First-principles data

At the r²SCAN level, C14 ScFe2 [P63/mmc] shows a lattice constant a of 4.988 Å. When it is measured, a = 4.953, c = 8.093 Å (C14 MgZn2 type, polycrystal, X-ray diffraction).
According to B3LYP, delafossite AgInO2 has a theoretical band gap of 1.91 eV. In experiments on it, the band gap is 1.9 eV (α, delafossite).
At the rev-vdW-DF2 level, D022 TaAl3 [I4/mmm] shows a volume of 15.8 Å³/atom. In the lab, it shows a volume of 15.75 Å³/atom (293 K, diffraction).
At the HSE06+D3 level, orthorhombic Ba2BiInSe5 [Cmc2_1] shows a theoretical band gap of 1.80 eV. In the lab, Ba2BiInSe5 (Cmc21) shows a band gap of 1.4 eV.
According to r²SCAN+D3, monoclinic BaCuB2O5 [C2] has a lattice constant a of 6.471 Å, a lattice constant b of 9.136 Å, a lattice constant c of 3.963 Å and a cell angle β of 96.18 degrees. In experiments on BaCuB2O5 (C2), a = 6.485, b = 9.165, c = 3.971 Å (on the paper's own axes).
At the r²SCAN+D4 level, cubic YbB6 [Pm-3m] shows a volume of 9.8 Å³/atom.
At the r²SCAN+rVV10 level, strontiofluorite (SrF2) shows a static permittivity of 6.4. When SrF2 (Fm-3m) is measured, the static permittivity is 6.6.
According to MS2, pyrite-type ZnS2 has a volume of 17.3 Å³/atom.